Calculated properties

According to PBE, HfNiGe (space group F-43m) has a V/N of 16.9 Å3/atom.

At the MEAM (force field) level, wurtzite AlN (space group P63mc) (+2.4% biaxial strain in the (0001) plane, other dimensions held) shows an E_strain of 18.69 meV/atom and a mean biaxial stress (tension positive) of 11.19 GPa.

According to r2SCAN, SrMg2N2 (space group P-3m1) has a lowest zone-center optical phonon frequency (negative if imaginary) of 140.3 cm-1.

At the PBEsol level, Os (space group P63/mmc) (+0.75% shear strain between [0001] and [1-100]) shows a D(E) averaged from about 0.2 eV below to about 0.2 eV above EF of 0.588 states/eV per atom, a ⟨vF⟩ of 8.010 10⁵ m/s, a Drude ħω_p (rms average over x, y and z) of 8.588 eV, a mean ρ0 × λ over crystal directions of 5.482 10⁻¹⁶ Ω m², an E_strain of 0.665 meV/atom and a tangential stress of 2.047 GPa.

In experiments on OsSe2 (Pa-3), the volume is 17.52 Å³/atom (diffraction). According to r2SCAN, osmium diselenide (space group Pa-3) has a V/N of 17.8 Å3/atom.

In experiments on unstrained SiC (F-43m), the volume is 10.35 Å³/atom (diffraction). At the GFN1-xTB (tight binding) level, 3C-silicon carbide (uniaxially strained by -2.4% along [110]) shows a V/N of 11.1 Å3/atom.

According to PET-OMAD-S (machine-learned potential), WMo (space group Cmmm) has a V/N of 15.5 Å3/atom.

According to PBEsol, GaAlAs2 (space group P3m1) (uniaxially strained by +1.2% along [0001]) has a mean lateral strain ε_lat of -0.224 %.